| Compound | Symmetry | Case | lab value | Method | Result |
|---|---|---|---|---|---|
| Na2Ag2GeSn | P-6m2 | - | - | DFT (r2SCAN) | density 6.033 g/cc; avg. NN distance r_NN 2.849 angstrom; lattice constant a 4.796 angstrom; unit cell dimension c 6.259 angstrom; average Ag-site bond length (3 nearest neighbors) 2.769 angstrom |
| FeAgCo4 | Pmm2 | - | - | DFT-PBEsol | density 9.481 g/cc; avg. NN distance r_NN 2.417 angstrom; lattice constant a 2.566 angstrom; lattice constant b 3.456 angstrom; unit cell dimension c 7.889 angstrom; average Ag-site bond length (12 nearest neighbors) 2.661 angstrom |
| Ga3Pd2Gd | P6/mmm | - | - | DFT-PBEsol | density 9.362 g/cc; avg. NN distance r_NN 2.685 angstrom; lattice constant a 5.295 angstrom; unit cell dimension c 4.232 angstrom; average Ga-site bond length (8 nearest neighbors) 2.629 angstrom |
| TaMoTiC3 | C2/c | - | - | DFT (r2SCAN) | density 9.464 g/cc; avg. NN distance r_NN 2.174 angstrom; lattice constant a 5.367 angstrom; lattice constant b 9.317 angstrom; unit cell dimension c 5.373 angstrom; cell angle beta (conventional cell) 109.5 degrees |
| LaNiAs2 | P4/nmm | - | - | DFT (r2SCAN) | density 7.050 g/cc; avg. NN distance r_NN 2.680 angstrom; lattice constant a 4.014 angstrom; unit cell dimension c 10.16 angstrom; average first-shell bond length around the As site 2.790 angstrom |
| HfS5 | Cmcm | - | - | r2SCAN+D3(BJ) | density 4.303 g/cc; avg. NN distance r_NN 2.299 angstrom; lattice constant a 3.472 angstrom; lattice constant b 13.07 angstrom; unit cell dimension c 11.53 angstrom; average Hf-site bond length (8 nearest neighbors) 2.570 angstrom |
| Lu4Ac2O8IBr | I4/mmm | - | - | DFT (r2SCAN) | density 8.178 g/cc; avg. NN distance r_NN 2.399 angstrom; lattice constant a 5.657 angstrom; unit cell dimension c 18.89 angstrom; average Lu-site bond length (4 nearest neighbors) 2.165 angstrom |
| CdGe2ZnO4 | Imm2 | - | - | r2SCAN+rVV10 | density 5.888 g/cc; avg. NN distance r_NN 2.040 angstrom; lattice constant a 5.182 angstrom; lattice constant b 5.463 angstrom; unit cell dimension c 7.712 angstrom; average Ge-site bond length (4 nearest neighbors) 2.012 angstrom |
| Ti2V3Se7Te3 | P3m1 | - | - | r2SCAN+rVV10 | density 5.739 g/cc; avg. NN distance r_NN 2.563 angstrom; lattice constant a 3.549 angstrom; unit cell dimension c 31.42 angstrom; average V-site bond length (6 nearest neighbors) 2.582 angstrom |
| Sn2In3Ag3Cu4 | R3m | - | - | DFT-PBEsol | density 8.304 g/cc; avg. NN distance r_NN 2.596 angstrom; lattice constant a 4.386 angstrom; unit cell dimension c 41.76 angstrom; average Cu-site bond length (8 nearest neighbors) 2.664 angstrom |
| InW3 | P4/mmm | - | - | DFT (r2SCAN) | density 16.18 g/cc; avg. NN distance r_NN 2.767 angstrom; lattice constant a 3.357 angstrom; unit cell dimension c 6.069 angstrom; average first-shell bond length around the W site 2.873 angstrom |
| Pr2CuN3 | Immm | - | - | DFT-PBEsol | density 8.290 g/cc; avg. NN distance r_NN 2.075 angstrom; lattice constant a 3.344 angstrom; lattice constant b 3.802 angstrom; unit cell dimension c 12.21 angstrom; average Pr-site bond length (7 nearest neighbors) 2.478 angstrom |
| TiZrSr2N4 | P4mm | - | - | DFT (r2SCAN) | density 4.875 g/cc; avg. NN distance r_NN 2.125 angstrom; lattice constant a 3.961 angstrom; unit cell dimension c 8.040 angstrom; average first-shell bond length around the Sr site 3.017 angstrom |
| Mg8Pt4Pd2ZnCu | P2/m | - | - | DFT (r2SCAN) | density 8.732 g/cc; avg. NN distance r_NN 2.706 angstrom; lattice constant a 7.749 angstrom; lattice constant b 4.430 angstrom; unit cell dimension c 7.761 angstrom; cell angle beta (conventional cell) 110.0 degrees |
| ZnBe2SSe2 | Cmc21 | - | - | DFT (r2SCAN) | density 4.226 g/cc; avg. NN distance r_NN 2.189 angstrom; lattice constant a 11.01 angstrom; lattice constant b 6.406 angstrom; unit cell dimension c 6.093 angstrom; average Be-site bond length (4 nearest neighbors) 2.210 angstrom |
| La3Cu3Sb4 | I-43d | -1.5% biaxial strain in the (110) plane | - | DFT (r2SCAN) | density 7.679 g/cc; avg. NN distance r_NN 2.791 angstrom; minimum distance from Cu to its nearest neighbors 2.699 angstrom; largest Cu–ligand distance in the first coordination shell 3.030 angstrom; lattice strain Δd/d_0 of the (110) planes 0.917 % |
| CuCNSe | P63mc | - | - | DFT (r2SCAN) | density 3.579 g/cc; avg. NN distance r_NN 1.510 angstrom; lattice constant a 4.015 angstrom; unit cell dimension c 11.20 angstrom; average first-shell bond length around the Se site 1.823 angstrom |
| WPbO4 | P213 | - | WPbO4 (I41/a): density = 8.46 g/cm³ (given as specific gravity) | DFT (r2SCAN) | density 7.515 g/cc; avg. NN distance r_NN 1.880 angstrom; lattice constant a 7.381 angstrom; average Pb-site bond length (3 nearest neighbors) 2.347 angstrom |
| Ir3Ti4 | R-3 | - | - | DFT-PBEsol | density 12.48 g/cc; avg. NN distance r_NN 2.655 angstrom; lattice constant a 11.53 angstrom; unit cell dimension c 5.332 angstrom; average Ir-site bond length (14 nearest neighbors) 2.845 angstrom |
| Nb2HfBaO8 | P-3m1 | - | - | DFT (r2SCAN) | density 4.847 g/cc; avg. NN distance r_NN 1.934 angstrom; lattice constant a 5.878 angstrom; unit cell dimension c 7.208 angstrom; average Nb-site bond length (4 nearest neighbors) 1.847 angstrom |
| C7H5As | Pc | - | - | HSE06+D3 | density 1.615 g/cc; avg. NN distance r_NN 1.172 angstrom; lattice constant a 4.089 angstrom; lattice constant b 5.777 angstrom; unit cell dimension c 14.38 angstrom; cell angle beta (conventional cell) 96.64 degrees |
| NaCsGeF6 | P312 | - | - | DFT-PBEsol | density 3.351 g/cc; avg. NN distance r_NN 2.003 angstrom; lattice constant a 5.670 angstrom; unit cell dimension c 6.097 angstrom; average Na-site bond length (6 nearest neighbors) 2.314 angstrom |
| K2Al3 | I4/mmm | - | - | DFT (r2SCAN) | density 1.754 g/cc; avg. NN distance r_NN 2.983 angstrom; lattice constant a 6.306 angstrom; unit cell dimension c 15.16 angstrom; average first-shell bond length around the Al site 2.690 angstrom |
| CdZnSe2 | P3m1 | - | - | DFT-PBEsol | density 5.509 g/cc; avg. NN distance r_NN 2.506 angstrom; lattice constant a 4.131 angstrom; unit cell dimension c 20.54 angstrom; average Se-site bond length (4 nearest neighbors) 2.545 angstrom |
| Ni5Ru4 | I4/mmm | - | - | DFT (r2SCAN) | density 10.80 g/cc; avg. NN distance r_NN 2.537 angstrom; lattice constant a 7.650 angstrom; unit cell dimension c 3.667 angstrom; average Ru-site bond length (12 nearest neighbors) 2.569 angstrom |
| Ge4S2SeTe | R3m | - | - | DFT (r2SCAN) | density 4.977 g/cc; avg. NN distance r_NN 2.618 angstrom; lattice constant a 3.911 angstrom; unit cell dimension c 42.40 angstrom; average Ge-site bond length (6 nearest neighbors) 2.891 angstrom |
| NbO2 (niobium dioxide) | P-6m2 | - | NbO2 (tetragonal, I41/a): density = 5.9 g/cm³ (theoretical density) | r2SCAN+D3(BJ) | density 5.652 g/cc; avg. NN distance r_NN 2.069 angstrom; lattice constant a 2.959 angstrom; unit cell dimension c 19.35 angstrom; average O-site bond length (3 nearest neighbors) 2.069 angstrom |
| C14H8S2 | P21/c | - | a = 11.801, b = 5.862, c = 7.933 Å (single crystal, 100 K, single-crystal X-ray diffraction, on the paper's own axes) | r2SCAN+D3(BJ) | density 1.542 g/cc; avg. NN distance r_NN 1.214 angstrom; lattice constant a 11.72 angstrom; lattice constant b 5.845 angstrom; cell angle beta (conventional cell) 106.4 degrees; average S-site bond length (2 nearest neighbors) 1.735 angstrom |
| CdSnS2 | Amm2 | - | - | r2SCAN+rVV10 | density 5.431 g/cc; avg. NN distance r_NN 2.628 angstrom; lattice constant a 3.936 angstrom; lattice constant b 3.918 angstrom; unit cell dimension c 11.71 angstrom; average Cd-site bond length (5 nearest neighbors) 2.740 angstrom |
| CdHgSeTe | P3m1 | - | - | DFT (r2SCAN) | density 6.660 g/cc; avg. NN distance r_NN 2.737 angstrom; lattice constant a 4.506 angstrom; unit cell dimension c 14.74 angstrom; average Cd-site bond length (4 nearest neighbors) 2.780 angstrom |
| Heusler GaMnCo2 | - | uniaxially strained by -0.8% along [110] | - | DFT-PBEsol | density 9.040 g/cc; avg. NN distance r_NN 2.432 angstrom; minimum distance from Ga to its nearest neighbors 2.432 angstrom; largest Ga–ligand distance in the first coordination shell 2.441 angstrom; ⟨ε_⊥⟩ 0.259 % |
| GaZn3Pd2Sc3 | P-6 | - | - | DFT (r2SCAN) | density 6.600 g/cc; avg. NN distance r_NN 2.668 angstrom; lattice constant a 7.247 angstrom; unit cell dimension c 3.394 angstrom; average Zn-site bond length (12 nearest neighbors) 2.950 angstrom |